{"formula": "hP16-WB3", "sg": "P63/mmc", "case": "O substituting for B, 1 in 36", "xc": "OFR2", "D(E) averaged from about 0.4 eV below to about 0.4 eV above EF [states/eV per atom]": 0.138}
{"formula": "Au9AgIn2", "sg": "P4/mmm", "case": "neutral V_{Au} (site 4 of 4), 24-atom simulation cell, with respect to the elemental phases", "xc": "LDA", "remark": "doubtful: it includes the strain energy of another functional's geometry", "defect formation energy [eV]": 1.20}
{"formula": "Pd8AuIn2(001) slab", "sg": "C2/m", "case": "12.1 Å thick film", "xc": "SG4", "remark": "doubtful: it includes the strain energy of another functional's geometry", "surface formation energy [J/m2]": 1.67}
{"formula": "ScZr5Rh6", "sg": "Cmmm", "xc": "PBEsol", "remark": "without LO-TO splitting", "highest phonon wavenumber at q = 0 (without LO–TO splitting) [1/cm]": 255}
{"formula": "In2AlP3(010) slab", "sg": "Cm", "case": "12.2 Å thick film", "xc": "TASK", "theoretical smallest valence-to-conduction band gap at the same k-point [eV]": 2.461}
{"formula": "BaMgF4", "sg": "Cmcm", "case": "(010) surface, 21.6 Å film", "lab value": "bulk BaMgF4 (Cmc21): optical gap = 9.5 eV (absorption onset from transmission and excitation spectra)", "xc": "LDA", "theoretical smallest valence-to-conduction band gap at the same k-point [eV]": 6.419}
{"formula": "Li2TiO3", "sg": "C2/c", "case": "neutral O vacancy (site 1 of 2), 36-atom cell", "xc": "AM05", "remark": "doubtful: the moment doesn't fit the electron count, so bands are partly filled on this k-mesh", "total magnetization of the cell [μ_B]": 1.571, "largest atomic spin magnetic moment [μ_B]": 0.383}
{"formula": "Nb5Se4", "sg": "I4/m", "case": "Zr_{Nb} (12-fold site), site fraction 1/15", "xc": "PBEsol", "ΔE_sub [eV]": -0.34}